compound & symmetry & measured & theory & result \\
\hline
β-cristobalite-type GeO2 & I-42d & GeO2 (P42/mnm): electronic permittivity 4.4 (along c); GeO2 (hexagonal, P3121): size of the birefringence 0.04; GeO2 (quartz, P3121): refractive index 1.735 & r²SCAN+D3(BJ)-ATM & lowest q = 0 optical phonon frequency ν$_{opt}$ (minus sign if imaginary) 153.3 1/cm; direction-averaged optical dielectric constant 2.649; isotropically averaged refractive index n(λ → ∞) 1.628; linear birefringence (e-ray index minus o-ray index) 0.009 \\
Na$_{3}$As & Fm$\bar{3}$m & - & PW91 & lowest q = 0 optical phonon frequency ν$_{opt}$ (minus sign if imaginary) 75.48 1/cm \\
chalcopyrite AgInSe2 & I-42d & - & LDA & lowest q = 0 optical phonon frequency ν$_{opt}$ (minus sign if imaginary) 27.87 1/cm \\
SnLi$_{2}$TeO$_{6}$ & R3 & - & GGA-PBE & lowest q = 0 optical phonon frequency ν$_{opt}$ (minus sign if imaginary) 181.1 1/cm; direction-averaged optical dielectric constant 4.437; isotropically averaged refractive index n(λ → ∞) 2.106 \\
SbTaS$_{4}$ & P$\bar{6}$m2 & - & rVV10 & lowest q = 0 optical phonon frequency ν$_{opt}$ (minus sign if imaginary) 19.06 1/cm \\
CdPbCl$_{4}$ & P4/mmm & - & PET-MAD-S 1.6 (machine-learned potential) & lowest q = 0 optical phonon frequency ν$_{opt}$ (minus sign if imaginary) -86.63 1/cm \\
SnIn$_{3}$Cu$_{4}$ & Pmm2 & - & MACE-MPA-0 (machine-learned potential) & lowest q = 0 optical phonon frequency ν$_{opt}$ (minus sign if imaginary) 38.43 1/cm \\
GeTiO$_{3}$ & P4mm & - & GGA-PBE & lowest q = 0 optical phonon frequency ν$_{opt}$ (minus sign if imaginary) -94.27 1/cm; direction-averaged optical dielectric constant 5.803; isotropically averaged refractive index n(λ → ∞) 2.409; linear birefringence (e-ray index minus o-ray index) -0.027 \\